DFT results

## BaCa$_{2}$Ga$_{2}$ (C2/m)
r²SCAN results
fractional change in magnetic moment per fractional change in volume: 0.00
bulk modulus −V(∂P/∂V): 26.9 GPa

## CaLa$_{4}$Mg (P4/mmm)
r²SCAN results
fractional change in magnetic moment per fractional change in volume: 2.20
bulk modulus −V(∂P/∂V): 23.2 GPa

## Ti$_{2}$MnPt$_{2}$CuAl$_{2}$ (P$\bar{4}$m2)
r²SCAN results
fractional change in magnetic moment per fractional change in volume: 1.22
bulk modulus −V(∂P/∂V): 158 GPa

## V$_{5}$W$_{4}$Zn (P4/mmm)
r²SCAN results
fractional change in magnetic moment per fractional change in volume: 14.1
bulk modulus −V(∂P/∂V): 208 GPa

## Ti$_{3}$Pt (Pm$\bar{3}$n)
r²SCAN results
fractional change in magnetic moment per fractional change in volume: 1.63
bulk modulus −V(∂P/∂V): 165 GPa

## Sc$_{2}$CoPd (P4/mmm)
r²SCAN results
fractional change in magnetic moment per fractional change in volume: 1.52
bulk modulus −V(∂P/∂V): 112 GPa

## Ta$_{4}$MoSe$_{9}$S (R3m)
r²SCAN+rVV10 results
fractional change in magnetic moment per fractional change in volume: 1.30
bulk modulus −V(∂P/∂V): 37.0 GPa

## CeFe2Ge2 (No. 139)
r²SCAN results
fractional change in magnetic moment per fractional change in volume: 0.57
bulk modulus −V(∂P/∂V): 104 GPa

## Mn$_{2}$CrSe$_{6}$ (C2/m)
r²SCAN+rVV10 results
fractional change in magnetic moment per fractional change in volume: 0.40
bulk modulus −V(∂P/∂V): 33.9 GPa

## YCo$_{2}$P$_{2}$ (P4/nmm)
r²SCAN results
fractional change in magnetic moment per fractional change in volume: 2.62
bulk modulus −V(∂P/∂V): 166 GPa

## Ta$_{2}$CrMn (Fm$\bar{3}$m)
r²SCAN results
fractional change in magnetic moment per fractional change in volume: 4.58
bulk modulus −V(∂P/∂V): 228 GPa

## Co$_{5}$Ge$_{3}$ (Cmmm)
r²SCAN results
fractional change in magnetic moment per fractional change in volume: 2.24
bulk modulus −V(∂P/∂V): 179 GPa

## CoPt$_{2}$ (Pnma)
r²SCAN results
fractional change in magnetic moment per fractional change in volume: 0.38
bulk modulus −V(∂P/∂V): 241 GPa

## V2WCr3 (Cmmm)
r²SCAN results
fractional change in magnetic moment per fractional change in volume: 5.48
bulk modulus −V(∂P/∂V): 169 GPa

## chromium gallium carbide (P6$_{3}$/mmc)
r²SCAN results
fractional change in magnetic moment per fractional change in volume: 1.25
bulk modulus −V(∂P/∂V): 147 GPa
expt.: bulk modulus 188 GPa (powder, synchrotron XRD in a diamond anvil cell to 50 GPa)

## Sc$_{5}$C (R$\bar{3}$m)
r²SCAN results
fractional change in magnetic moment per fractional change in volume: 0.65
bulk modulus −V(∂P/∂V): 67.4 GPa

## ZrMnIr (Imma)
r²SCAN results
fractional change in magnetic moment per fractional change in volume: 1.10
bulk modulus −V(∂P/∂V): 179 GPa

## Mn3Co3Si2 (R3m)
r²SCAN results
fractional change in magnetic moment per fractional change in volume: 1.58
bulk modulus −V(∂P/∂V): 165 GPa

## Ni6AlSb (P4/mmm)
r²SCAN results
fractional change in magnetic moment per fractional change in volume: 4.56
bulk modulus −V(∂P/∂V): 195 GPa

## V$_{2}$Co$_{3}$Pt$_{4}$ (C2/m)
r²SCAN results
fractional change in magnetic moment per fractional change in volume: 1.81
bulk modulus −V(∂P/∂V): 215 GPa

## CoZn$_{2}$ (Cmcm)
r²SCAN results
fractional change in magnetic moment per fractional change in volume: 1.35
bulk modulus −V(∂P/∂V): 134 GPa

## Zr2Ni9Zn (P4/mmm)
r²SCAN results
fractional change in magnetic moment per fractional change in volume: 1.40
bulk modulus −V(∂P/∂V): 188 GPa

## Ti2FePt9 (P4/mmm)
r²SCAN results
fractional change in magnetic moment per fractional change in volume: 0.24
bulk modulus −V(∂P/∂V): 255 GPa

## KCo$_{2}$S$_{2}$ (I4/mmm)
r²SCAN results
fractional change in magnetic moment per fractional change in volume: 0.02
bulk modulus −V(∂P/∂V): 50.9 GPa